formula & symmetry & system & experimental value & method & result \\
\hline
C13H16Ru & P212121 & at 4 GPa & C13H16Ru (P212121) at ambient pressure: volume = 8.90 Å³/atom (150 K, diffraction) & HSE06+D3 & average volume per atom 7.2 Å³/atom \\
Pt-In compound Pt2In3 & P-3m1 & - & - & HSE06 & ΔE_f -0.66 eV per atom \\
copper gallium sulfide (Cu2Ga2S5) & P63/mmc & - & - & PBEsol+DMFT & largest lasting magnetic moment of any d shell in the paramagnetic regime 0.050 Bohr magnetons; max. d-shell μ_inst 0.527 Bohr magnetons; m*/m_band 1.038 \\
Ti-Mo-Ir compound Ti4MoIr3 & I4/mmm & using the Hf4MoIr3 cell parameters & - & PET-OMat-S (machine-learned potential) & c44 50.24 GPa; Poisson's ratio from the Hill-averaged bulk and shear moduli 0.305; polycrystalline longitudinal elastic wave velocity v_l 4.201 km/s; transverse elastic wave velocity in the polycrystal 2.224 km/s; θ_D^el 284.6 K \\